First-principles data

Pb4SnS4Te (space group R3m), (11-20) surface plane, t_film = 6.3 Å by DFT-LDA → valence band maximum below the vacuum level 4.8 eV
NiV2O6 (space group C2/c), (001) surface, 10.6 Å film by mBEEF → valence band maximum below the vacuum level 8.5 eV
cryolite-type sodium hexafluoroscandate, (001) surface plane, t_film = 8.1 Å by GGA-PBEsol → valence band maximum below the vacuum level 7.6 eV
ordered Ga0.2Al0.8N (space group I-4), (100) surface plane, t_film = 3.5 Å by rev-vdW-DF2 → valence band maximum below the vacuum level 5.7 eV
ordered Mg0.5Zn0.5O (space group P4/nmm), (100) surface plane, t_film = 4.5 Å by r²SCAN → valence band maximum below the vacuum level 4.4 eV
Pb3CdTe4 (space group R-3m), (11-20) surface plane, t_film = 4.5 Å by HSE → valence band maximum below the vacuum level 5.3 eV
Cd3O2Cl2 (space group P21/c), (010) surface, 10.1 Å film by DFT-LDA → valence band maximum below the vacuum level 6.5 eV
ceria (CeO2), (311) surface plane, t_film = 9.8 Å by mTASK → valence band maximum below the vacuum level 5.0 eV [measured: CeO2 (Fm-3m): ionisation energy = 8.1 eV (film, (100) face, photoelectron spectroscopy)]
LuBiO3 (space group Pnma), (100) surface plane, t_film = 9.1 Å by HSE → valence band maximum below the vacuum level 6.1 eV
hafnium monosulfide (space group I4_1md), (110) surface plane, t_film = 13.1 Å by HSE → valence band maximum below the vacuum level 3.0 eV
Ac2SiBr2 (space group P-3m1), atomically thin sheet, 1-layer slab by rev-vdW-DF2 → valence band maximum below the vacuum level 4.8 eV
CdZn2S2Te (space group P3m1), (11-20) surface plane, t_film = 10.2 Å by HSE → valence band maximum below the vacuum level 5.9 eV
ordered Hf0.75Zr0.25S0.5Se1.5, atomically thin sheet by HSE → valence band maximum below the vacuum level 6.3 eV
half-Heusler ZrNiGe (space group F-43m), (110) surface plane, t_film = 8.2 Å by r2SCAN+rVV10 → valence band maximum below the vacuum level 3.9 eV
In2GeSTe2 (space group P3m1), (11-20) surface, 4.1 Å film by HSE → valence band maximum below the vacuum level 5.3 eV
ordered Zr0.75Ti0.25SSe, atomically thin sheet by r²SCAN (remark: doubtful) → valence band maximum below the vacuum level 5.9 eV
Fr2Zn2Te3 (space group C2/m), (010) surface plane, t_film = 4.5 Å by HSE12s (remark: doubtful: the cells may differ in a second way, such as a distortion that only some of them made, so their differences needn't come from the stated change) → valence band maximum below the vacuum level 4.8 eV
SrCaHgAs2 (space group Cmc2_1), (100) surface plane, t_film = 8.7 Å by r²SCAN → valence band maximum below the vacuum level 4.1 eV
ordered Mg0.4Zn0.6S0.2Se0.8 (space group Imm2), (010) surface plane, t_film = 8.1 Å by HSE → valence band maximum below the vacuum level 6.5 eV
InGa2Te3 (space group Cm), atomically thin sheet, 1-layer slab by HLE16 → valence band maximum below the vacuum level 6.4 eV
MgCdZnSe3 (space group P6_3mc), (10-10) surface plane, t_film = 3.6 Å by GAM → valence band maximum below the vacuum level 5.6 eV
Tl5BiTe4 (space group C2/m), (110) surface plane, t_film = 8.8 Å by DFT-LDA → valence band maximum below the vacuum level 4.7 eV
BaCuPS4 (space group I-4), (100) surface plane, t_film = 13.5 Å by GGA-PBEsol → valence band maximum below the vacuum level 4.9 eV
YInSe3 (space group R3m), atomically thin sheet, 1-layer slab by rVV10 (remark: doubtful) → valence band maximum below the vacuum level 5.0 eV